DFT results

We ran PBE+D3(BJ) on monoclinic InAl₅Sb₆ [P2] and found that its calculated widest gap near the Fermi level is 1.145 eV and its calculated gap between filled and empty levels is 1.145 eV.
When Pb on the In site (PbIn) (site 1 of 2) in monoclinic In₂Ga₂AlP₅ [Cm] (1 in 6) is calculated with DFT (PBE) (remark: doubtful: it includes the strain energy of another functional's geometry), the substitution energy is 1.69 eV.
We ran rev-vdW-DF2 on a sheet of orthorhombic SnO [Pmn2₁] (1 layer) and found that its cleavage energy is 0.30 J/m2.
When a neutral missing Y atom (VY) (site 1 of 2) in a sheet of Y₂C₂IBr (24-atom cell, from the pure elements) is calculated with DFT (PBEsol) (remark: doubtful: it includes the strain energy of another functional's geometry), the defect formation energy is 4.79 eV.
We ran r2SCAN meta-GGA on wurtzite AlP [P63mc] and found that its lattice constant a is 3.862 Å, its lattice constant c is 6.346 Å, its density is 2.348 g/cm³, its mean distance to the nearest neighbour is 2.367 Å and its shortest distance between two atoms is 2.367 Å. Experimentally, AlP (F-43m) has a density of 2.42 g/cm³.
We ran DFT (PBEsol) on orthorhombic Ti₂Mo₅ [Fmmm] and found that its density of states within about 0.4 eV of the Fermi level is 0.892 states/eV per atom.
We ran rev-vdW-DF2 on MoSeTe [P63mc] and found that its volume is 22.9 Å³/atom.
When tetragonal TaNbC₂ [P4/mmm] is calculated with MACE-MPA-0 (machine-learned potential), the elastic constant C44 is 165.3 GPa.
When a sheet of 3R-WS₂ [R3m] (1 layer) is calculated with r2SCAN+rVV10 (remark: doubtful: it includes the strain energy of another functional's geometry), the energy of formation is -0.91 eV/atom.
When the (010) face of orthorhombic SnSi₂ [Imm2] (12.3 Å film, hydrogen-capped) is calculated with HSE06@PBE, the calculated band gap is 1.16 eV.
When a (110) film of BP (about 10 Å thick) is calculated with HSE06@PBE, the ionization energy is 6.03 eV.
We ran SevenNet-0 (machine-learned potential) on orthorhombic Ta₂WSi₆ [C222] and found that its energy of formation is -0.45 eV/atom.
When rhombohedral IrCoSi₄ [R3̄m] is calculated with DFT (PBEsol), the lattice constant a is 3.853 Å, the lattice constant c is 19.39 Å, the density is 7.265 g/cm³, the mean distance to the nearest neighbour is 2.314 Å and the shortest distance between two atoms is 2.258 Å.
When Li2H2SeO5 [P21] is calculated with DFT (PBEsol), the lattice constant a is 5.630 Å, the lattice constant b is 4.943 Å, the lattice constant c is 8.449 Å and the β of the conventional cell is 106.9 °. When Li2H2SeO5 (P21) is measured, a = 5.58, b = 5.028, c = 8.452 Å (diffraction, on the paper's own axes).
We ran DFT (PBE) on Bi on the Sn site (BiSn) in a sheet of SnPS₃ (1 in 6) and found that its lattice constant a is 6.707 Å, its height between the outermost atoms is 3.448 Å, its mean distance from the doped site to its 6 nearest neighbours is 2.901 Å and its change in area per atom is 1.493 %.
When neutral Ga on the In site (GaIn) (next to 2 As and 2 P) in tetragonal In₂GaPAs₂ [P4̄m2] (24-atom cell, from the pure elements) is calculated with SevenNet-l3i5 (machine-learned potential), the defect formation energy is -0.20 eV.
We ran PET-OMAD-S (machine-learned potential) on tetragonal Ti₃Nb₂N₅ [I4/mmm] and found that its energy of formation is -1.65 eV/atom.
When the (110) face of tetragonal NiRu [P4/mmm] (7.2 Å film) is calculated with r2SCAN meta-GGA, the work function is 4.96 eV.
When the (100) face of orthorhombic HfSnO₄ [Cmmm] (6.8 Å film) is calculated with DFT (PBEsol), the surface energy is 0.89 J/m2.
When the (112̄0) face of rhombohedral Hf₂CN [R3̄m] (4.8 Å film) is calculated with r2SCAN meta-GGA, the work function is 3.42 eV.
We ran GFN1-xTB (tight binding) on trigonal Ti₂ZrSSe₅ [P3m1] and found that its density of states within about 0.4 eV of the Fermi level is 0.786 states/eV per atom.
When the (0001) surface of Mg3Au [P63/mmc] (4.2 Å film) is calculated with revPBE+D3(BJ), the calculated band gap is 0.00 eV.
When the (100) face of monoclinic Si₃C₂Ge [C2] (15.2 Å film) is calculated with DFT-LDA (remark: doubtful: it includes the strain energy of another functional's geometry), the surface energy is 1.26 J/m2.
When HfZrTi2O8 [Pmmm] is calculated with DFT (PBEsol) (remark: doubtful: the cell and its end members may not have kept one structure), the energy of mixing from HfTiO4 and ZrTiO4 in the Pmmm structure is 0.199 meV/atom.